| crystal | space group | case | functional | remark | V/N [Å³ per atom] | expt. |
|---|---|---|---|---|---|---|
| hexagonal MoSSe | P63mc, #186 | - | GFN1-xTB (tight binding) | doubtful: it relaxed to a cell whose proportions differ from the given one's by over 8% | 19 | - |
| orthorhombic Ti3MoCN3 | Amm2, #38 | biaxially strained by -2% in the (001) plane | PBEsol | - | 9 | - |
| rhombohedral AgNiPI | R3m, #160 | - | PBEsol | - | 20 | - |
| orthorhombic V3B4 | Immm, #71 | biaxially strained by +2% in the (010) plane | PET-MAD-S 1.6 (machine-learned potential) | - | 9 | unstrained V3B4 (Immm): volume 8.62 Å³/atom (295 K, diffraction) |
| hcp Ag | P63/mmc | started as hcp | EAM (force field) | - | 17 | volume 17.81 Å³/atom (diffraction) |
| orthorhombic Tl2201 | Cmce, #64 | biaxially strained by -0.8% in the (001) plane | PET-MAD-S 1.6 (machine-learned potential) | - | 16 | unstrained Tl2Ba2CuO6 (Cmce): volume 15.87 Å³/atom (diffraction) |
| trigonal Pd2AgSn2 | P3m1, #156 | - | r2SCAN | - | 19 | - |
| monoclinic Nb2W3S5Se5 | Cm, #8 | - | PBE+D3(BJ) | - | 19 | - |